PBEsol run on rhombohedral LaAlO3 (R-3c), at 4 GPa finished: change in volume = -1.929 %
MACE-MPA-0+D3(BJ) (machine-learned potential) run on zinc-blende ZnO, -3% uniaxial strain along [111] finished: energy relative to the unstrained cell = 5.835 meV/atom, uniaxial stress, positive in tension = -4.959 GPa
r2SCAN run on CdPbO3 (#167) finished: density = 8.370 g/cm³, mean distance to the nearest neighbour = 2.097 Å, lattice constant a = 5.894 Å, lattice constant c = 14.55 Å, mean distance from the Pb site to its 3 nearest neighbours = 2.053 Å
r2SCAN run on LaGa6 (#221) (remark: doubtful: the average over energy may be far from the value at the Fermi level itself, and can even change the other way) finished: density of states within about 0.2 eV of the Fermi level = 0.777 states/eV per atom
HSE06 run on ZnTe, +3% uniaxial strain along [111], other dimensions held finished: computed band gap = 2.0 eV; vs measured: unstrained ZnTe (F-43m): band gap = 2.26 eV (bulk)
PBE run on KMgP (#129) finished: mean electron mass = 0.20 m_e
PBE run on CaCN2 (R-3m), at 4 GPa finished: volume = 14 Å³/atom; vs measured: CaCN2 (R-3m) at ambient pressure: volume = 14.54 Å³/atom (diffraction)
MEAM (force field) run on Pt2Al3 (#164), at 5 GPa finished: volume = 16 Å³/atom
LDA run on NaCl-type LiI, +1.5% biaxial strain in the (001) plane, other dimensions held finished: hole mass (harmonic mean over directions) = 0.764 m_e, energy relative to the unstrained cell = 1.994 meV/atom, mean in-plane stress, positive in tension = 0.858 GPa
HSE06@PBE run on KLaS2 (#166) finished: computed band gap = 3.5 eV; vs measured: KLaS2 (R-3m): band gap = 3.82 eV (doped, band edge in photoluminescence excitation)
PET-MAD-S 1.6 (machine-learned potential) run on Ti6AlInC2 (Fm-3m) finished: energy of formation = -0.7 eV/atom
PBE run on CsCl-type TiRu finished: volume = 15 Å³/atom; vs measured: volume = 14.47 Å³/atom (diffraction)
vdW-DF run on antifluorite Li2Te (#225) finished: hole mass (harmonic mean over directions) = 0.533 m_e
optB86b-vdW run on B2NAs (#115), -1% biaxial strain in the (001) plane finished: volume = 9 Å³/atom
PBEsol run on bcc Ta, -1% biaxial strain in the (001) plane finished: resistivity times mean free path, ρλ (in the basal plane) = 4.047 10⁻¹⁶ Ω m², resistivity times mean free path, ρλ (along c) = 4.242 10⁻¹⁶ Ω m², energy relative to the unstrained cell = 2.822 meV/atom, mean in-plane stress, positive in tension = -2.576 GPa
GFN1-xTB (tight binding) run on Cu (Fm-3m), -2.4% biaxial strain in the (001) plane, other dimensions held finished: energy relative to the unstrained cell = 8.157 meV/atom, mean in-plane stress, positive in tension = -4.326 GPa
PBEsol run on ScB2C2 (#127) finished: elastic constant C33 = 251.5 GPa, elastic constant C44 = 65.25 GPa, Poisson's ratio (Hill average) = 0.248, longitudinal speed of sound in a polycrystal = 10.21 km/s, transverse speed of sound in a polycrystal = 5.906 km/s, elastic Debye temperature = 942.0 K
PBEsol run on Hf3VN4 (#221) (remark: not the ground state; without LO-TO splitting) finished: top optical phonon = 554 cm-1
AM05 run on Nb2SC MAX phase finished: volume = 13 Å³/atom
PET-MAD-S 1.6 (machine-learned potential) run on gray antimony (Sb), -1.5% biaxial strain in the (10-10) plane finished: energy relative to the unstrained cell = 2.401 meV/atom, mean in-plane stress, positive in tension = -0.840 GPa
PBEsol run on Ba2RuTaO6 (#225) finished: volume = 13 Å³/atom
PET-OMAD-S (machine-learned potential) run on HfZr2CN2 (#156) finished: lowest optical phonon at the zone centre (negative if imaginary) = 123.1 cm⁻¹
PBE+D3 run on InAlN2 (P3m1) finished: hole mass (harmonic mean over directions) = 0.404 m_e
PET-OMAD-S (machine-learned potential) run on O3-NaCoO2, +1% biaxial strain in the (0001) plane finished: volume = 9 Å³/atom
PET-OMAD-S (machine-learned potential) run on AlSb (F-43m), at 4 GPa finished: shear modulus (Hill average) = 27.83 GPa, Young's modulus (Hill average) = 73.20 GPa, elastic constant C11 = 89.88 GPa, elastic constant C12 = 54.09 GPa, elastic constant C44 = 37.41 GPa, Poisson's ratio (Hill average) = 0.315; vs measured: AlSb (F-43m) at ambient pressure: shear modulus = 33 GPa (polycrystal, 298 K), C11 = 87.69 GPa (single crystal, 298 K), C44 = 40.76 GPa (single crystal, 298 K); AlSb (zinc blende, F-43m) at ambient pressure: C12 = 43.41 GPa (300 K); AlSb (zincblende, F-43m) at ambient pressure: Young's modulus = 79.4 GPa (isotropic polycrystal average), Poisson's ratio = 0.33
PBEsol run on zircon (ZrSiO4) finished: computed smallest direct gap = 4.954 eV
PET-OMAD-S (machine-learned potential) run on GaScAl2N4 (R-3m) finished: elastic constant C44 = 139.8 GPa, Poisson's ratio (Hill average) = 0.218, longitudinal speed of sound in a polycrystal = 9.449 km/s, transverse speed of sound in a polycrystal = 5.677 km/s, elastic Debye temperature = 889.3 K
PBEsol run on niccolite (NiAs), at 4 GPa finished: density of states within about 0.2 eV of the Fermi level = 0.529 states/eV per atom, mean Fermi velocity = 5.990 10⁵ m/s, shear modulus (Hill average) = 56.60 GPa, Young's modulus (Hill average) = 153.1 GPa, elastic constant C11 = 234.8 GPa, elastic constant C12 = 155.3 GPa
RPBE run on HfZr2TiN4 (#123) finished: computed band gap = 0.0 eV
PBEsol run on Na2PdH2 (#139) finished: energy of formation = -0.3 eV/atom
GFN1-xTB (tight binding) run on rock-salt TiC (#225), at 3 GPa finished: volume = 10 Å³/atom; vs measured: TiC (Fm-3m) at ambient pressure: volume = 10.13 Å³/atom (diffraction)
PBEsol run on half-Heusler LiZnAs (F-43m) (remark: without LO-TO splitting) finished: top optical phonon = 339 cm-1